Tersoff (force field) gives SiO₂ (space group No. 46) a volume of 18.8 Å³/atom. In experiments on SiO2 (P3221), the volume is 12.55 Å³/atom (diffraction). PBEsol gives Ge5Si7 (space group P3m1) (-1% uniaxial strain along [1-100]) a volume of 21.1 Å³/atom. vdW-DF2 gives gamma-InSe (space group R3m) (at 4.5 GPa) a volume of 29.8 Å³/atom. PET-MAD-S 1.6+D3(BJ) (machine-learned potential) predicts that Ga₄AlAsPSb₃ (space group No. 8) (uniaxial strain ε = -3% along [001]) has a volume of 24.9 Å³/atom. PBE gives CsRbSn₂Br₆ (space group No. 123) a volume of 40.9 Å³/atom. PBE gives CoPtAl₂ (space group No. 225) a volume of 13.3 Å³/atom. PBE+D3(BJ) predicts that NaH4N3C3O4 (space group P-1) (-2% uniaxial strain along [001]) has a volume of 9.8 Å³/atom. In the lab, unstrained NaH4N3C3O4 (P-1) shows a volume of 9.97 Å³/atom (296 K, diffraction). PBE gives Ge₅Si₃C₄ (space group No. 6) a volume of 15.1 Å³/atom. PBE gives B2 CoGa (space group No. 221) a volume of 12.0 Å³/atom. In experiments on CoGa (Pm-3m), the volume is 11.92 Å³/atom (diffraction). r2SCAN predicts that Co (space group No. 225) has a volume of 10.9 Å³/atom. Experimentally, Co (Fm-3m) has a volume of 11.13 Å³/atom (diffraction). CHGNet 0.3.0 (machine-learned potential) gives HgGaSn₂O₆ (space group No. 146) a volume of 12.7 Å³/atom. MACE-MPA-0 (machine-learned potential) gives NaTl₃ (space group No. 221) a volume of 29.5 Å³/atom. MACE-MPA-0 (machine-learned potential) gives Sc₂InGaAl₂N₆ (space group No. 5) a volume of 10.5 Å³/atom. PET-OMAD-S (machine-learned potential) gives SrLaCuO4 (space group Cmmm) (-1.6% biaxial strain in the (001) plane) a volume of 12.9 Å³/atom. PBE gives InAlTe₃ (space group No. 194) a volume of 32.3 Å³/atom. PBEsol predicts that Nb2Zr2C3N (space group R-3m) has a volume of 11.7 Å³/atom.